Computed values

Formula	Space group	Case	experimental value	Method	Remark	Result
RhAg3	P-6m2, hexagonal	fixed Ru3Rh cell	-	LDA	-	mean density of states in a window of roughly ±0.2 eV centred on EF 0.698 states/eV per atom; ⟨vF⟩ 4.534 10⁵ m/s
NiAs-type PbPt	-	-	-	PBEsol	-	mean density of states in a window of roughly ±0.2 eV centred on EF 0.487 states/eV per atom; ⟨vF⟩ 7.935 10⁵ m/s; Hill-averaged shear modulus GH 35.06 GPa; E_Hill 95.24 GPa; elastic stiffness constant C11 139.3 GPa; elastic stiffness constant C12 96.02 GPa
fluorite-type Ga2Pt	-	-	-	LDA	-	mean density of states in a window of roughly ±0.2 eV centred on EF 0.394 states/eV per atom; ⟨vF⟩ 10.18 10⁵ m/s
MoTaN2	Pmm2, orthorhombic	-	-	PBE	-	mean density of states in a window of roughly ±0.2 eV centred on EF 0.389 states/eV per atom; ⟨vF⟩ 4.343 10⁵ m/s
NiCoGe2	P4/mmm, tetragonal	fixed CoNiSi2 cell	-	r²SCAN	-	mean density of states in a window of roughly ±0.2 eV centred on EF 0.522 states/eV per atom; ⟨vF⟩ 4.715 10⁵ m/s; unscreened plasma energy averaged over polarisation directions 6.067 eV; in-plane Drude plasma frequency 6.274 eV; Drude plasma frequency for light polarized along c 5.630 eV; ρ0λ averaged over transport directions 8.066 10⁻¹⁶ Ω m²
NiAs-type ScTe	P63/mmc	-	-	AM05	-	mean density of states in a window of roughly ±0.2 eV centred on EF 0.790 states/eV per atom; ⟨vF⟩ 3.122 10⁵ m/s
Ti2CGe MAX phase	-	-	-	PBE	doubtful	mean density of states in a window of roughly ±0.2 eV centred on EF 0.393 states/eV per atom
dizirconium silicide	I4/mcm, tetragonal	-	-	LDA+SOC	-	mean density of states in a window of roughly ±0.2 eV centred on EF 0.515 states/eV per atom
CdNi3N	Pm-3m, cubic	-	-	PBE	-	mean density of states in a window of roughly ±0.2 eV centred on EF 0.635 states/eV per atom
hcp yttrium	P63/mmc, hexagonal	at a pressure of 1.5 GPa	-	AM05	-	mean density of states in a window of roughly ±0.2 eV centred on EF 1.913 states/eV per atom; ⟨vF⟩ 2.671 10⁵ m/s
face-centered cubic rhodium metal	-	-	shear modulus 153 GPa, Young's modulus 379 GPa (fcc, 293 K), C11 413 GPa (fcc, 300 K), C12 194 GPa (fcc, 300 K)	PBEsol	-	mean density of states in a window of roughly ±0.2 eV centred on EF 1.272 states/eV per atom; ⟨vF⟩ 6.198 10⁵ m/s; Hill-averaged shear modulus GH 175.0 GPa; E_Hill 438.9 GPa; elastic stiffness constant C11 471.1 GPa; elastic stiffness constant C12 209.9 GPa
HfZr2CN2	I4/mmm, tetragonal	fixed Ti2HfCN2 cell	-	LDA	-	mean density of states in a window of roughly ±0.2 eV centred on EF 0.232 states/eV per atom
delta-hafnium nitride	-	under biaxial strain of -2.4% in the (110) plane	HfN (Fm-3m): plasma energy 8.09 eV (film, 295 K, Drude-Lorentz fit to published optical spectra)	r²SCAN	-	mean density of states in a window of roughly ±0.2 eV centred on EF 0.282 states/eV per atom; ⟨vF⟩ 11.29 10⁵ m/s; unscreened plasma energy averaged over polarisation directions 9.468 eV; ρ0λ averaged over transport directions 6.517 10⁻¹⁶ Ω m²; strain-induced change in total energy 23.34 meV atom⁻¹; avg. in-plane stress (+ = tension) -14.09 GPa
In2NSb	P-4m2, tetragonal	-	-	WC	-	mean density of states in a window of roughly ±0.2 eV centred on EF 0.417 states/eV per atom; ⟨vF⟩ 4.837 10⁵ m/s
WSi	Pm-3m, cubic	-	-	r²SCAN	-	mean density of states in a window of roughly ±0.2 eV centred on EF 1.060 states/eV per atom; ⟨vF⟩ 4.826 10⁵ m/s; unscreened plasma energy averaged over polarisation directions 8.187 eV; ρ0λ averaged over transport directions 4.521 10⁻¹⁶ Ω m²
Ti2TaC3	P-3m1, trigonal	-	-	r²SCAN	-	mean density of states in a window of roughly ±0.2 eV centred on EF 0.240 states/eV per atom; unscreened plasma energy averaged over polarisation directions 5.438 eV; in-plane Drude plasma frequency 5.335 eV; Drude plasma frequency for light polarized along c 5.638 eV; ρ0λ averaged over transport directions 11.82 10⁻¹⁶ Ω m²; bulk resistivity × MFP, basal plane 12.30 10⁻¹⁶ Ω m²
Al2Pt	I4/mmm	-	-	rSCAN	-	mean density of states in a window of roughly ±0.2 eV centred on EF 0.225 states/eV per atom; ⟨vF⟩ 10.04 10⁵ m/s
Cu2LaSi2	I4/mmm, tetragonal	-	-	r²SCAN	-	mean density of states in a window of roughly ±0.2 eV centred on EF 0.273 states/eV per atom; unscreened plasma energy averaged over polarisation directions 4.999 eV; in-plane Drude plasma frequency 4.978 eV; Drude plasma frequency for light polarized along c 5.040 eV; ρ0λ averaged over transport directions 15.38 10⁻¹⁶ Ω m²; bulk resistivity × MFP, basal plane 16.26 10⁻¹⁶ Ω m²
rock-salt zirconium nitride	Fm-3m, cubic	-	ZrN (Fm-3m): plasma energy 8.07 eV (film, 295 K, Drude-Lorentz fit to published optical spectra)	r²SCAN	-	mean density of states in a window of roughly ±0.2 eV centred on EF 0.324 states/eV per atom; ⟨vF⟩ 10.46 10⁵ m/s; unscreened plasma energy averaged over polarisation directions 8.925 eV; ρ0λ averaged over transport directions 6.648 10⁻¹⁶ Ω m²
RuCuAg2	P3m1, trigonal	fixed Ag2CuAl cell	-	LDA	-	mean density of states in a window of roughly ±0.2 eV centred on EF 0.915 states/eV per atom; ⟨vF⟩ 3.533 10⁵ m/s
Cr3Si-type Nb3Sb	-	under uniaxial strain of -2.4% in the [001] direction	-	vdW-DF2	doubtful	mean density of states in a window of roughly ±0.2 eV centred on EF 0.471 states/eV per atom
epsilon-ZrH2	I4/mmm	-	-	LDA	-	mean density of states in a window of roughly ±0.2 eV centred on EF 0.198 states/eV per atom; ⟨vF⟩ 4.428 10⁵ m/s; unscreened plasma energy averaged over polarisation directions 3.749 eV; in-plane Drude plasma frequency 3.681 eV; Drude plasma frequency for light polarized along c 3.882 eV; ρ0λ averaged over transport directions 19.12 10⁻¹⁶ Ω m²
Mo3VN4	P-6m2, hexagonal	-	-	PBE	-	mean density of states in a window of roughly ±0.2 eV centred on EF 0.469 states/eV per atom
titanium monoboride	Pnma, orthorhombic	-	-	LDA	-	mean density of states in a window of roughly ±0.2 eV centred on EF 0.508 states/eV per atom
CSi7	P3m1, trigonal	-	-	GFN1-xTB (tight binding)	-	mean density of states in a window of roughly ±0.2 eV centred on EF 0.044 states/eV per atom
rutile-type ruthenium(IV) oxide	-	(001) in-plane biaxial strain of +3%, no out-of-plane cell relaxation	-	r²SCAN	-	mean density of states in a window of roughly ±0.2 eV centred on EF 0.557 states/eV per atom; strain-induced change in total energy 32.33 meV atom⁻¹; avg. in-plane stress (+ = tension) 15.36 GPa
Zr2HfN3	I4/mmm, tetragonal	-	-	LDA	-	mean density of states in a window of roughly ±0.2 eV centred on EF 0.300 states/eV per atom
zirconium diboride	P6/mmm, hexagonal	fixed TiB2 cell	-	PBEsol	-	mean density of states in a window of roughly ±0.2 eV centred on EF 0.094 states/eV per atom; unscreened plasma energy averaged over polarisation directions 4.843 eV; in-plane Drude plasma frequency 5.009 eV; ρ0λ averaged over transport directions 20.73 10⁻¹⁶ Ω m²; bulk resistivity × MFP, basal plane 18.98 10⁻¹⁶ Ω m²; ρ0λ along c 25.43 10⁻¹⁶ Ω m²
NbVSi	P3m1	-	-	PBEsol	-	mean density of states in a window of roughly ±0.2 eV centred on EF 0.646 states/eV per atom; ⟨vF⟩ 4.208 10⁵ m/s; elastic stiffness constant C11 180.8 GPa; elastic stiffness constant C12 130.2 GPa; elastic stiffness constant C13 153.0 GPa; elastic stiffness constant C33 232.4 GPa
Cu	Fm-3m	+2.25% biaxial strain in the (001) plane, other dimensions held	unstrained Cu (Fm-3m): plasma energy 9.04 eV (unscreened Drude value), plasma energy 9.3 eV (optical constants), plasma energy 8.7 eV (Drude fit with constant interband permittivity)	PBEsol	-	mean density of states in a window of roughly ±0.2 eV centred on EF 0.306 states/eV per atom; ⟨vF⟩ 10.74 10⁵ m/s; unscreened plasma energy averaged over polarisation directions 8.905 eV; in-plane Drude plasma frequency 8.914 eV; Drude plasma frequency for light polarized along c 8.885 eV; ρ0λ averaged over transport directions 6.721 10⁻¹⁶ Ω m²
titanium hydride	P42/mnm, tetragonal	-	-	PBEsol	doubtful: it relaxed to a cell whose proportions differ from the given one's by over 8%	mean density of states in a window of roughly ±0.2 eV centred on EF 0.310 states/eV per atom; unscreened plasma energy averaged over polarisation directions 2.489 eV; in-plane Drude plasma frequency 2.624 eV; Drude plasma frequency for light polarized along c 2.196 eV; ρ0λ averaged over transport directions 24.37 10⁻¹⁶ Ω m²; bulk resistivity × MFP, basal plane 22.66 10⁻¹⁶ Ω m²
hexagonal close-packed osmium	-	at a pressure of 3 GPa	Os (P63/mmc) at ambient pressure: shear modulus 275.2 GPa (single crystal, Hill average of measured single-crystal constants), C11 749.5 GPa (single crystal, 300 K), C12 229.9 GPa (single crystal, 300 K); Os (hexagonal, P63/mmc) at ambient pressure: Young's modulus 620 GPa (298 K)	PBEsol	-	mean density of states in a window of roughly ±0.2 eV centred on EF 0.582 states/eV per atom; ⟨vF⟩ 8.076 10⁵ m/s; Hill-averaged shear modulus GH 289.8 GPa; E_Hill 715.6 GPa; elastic stiffness constant C11 820.3 GPa; elastic stiffness constant C12 254.6 GPa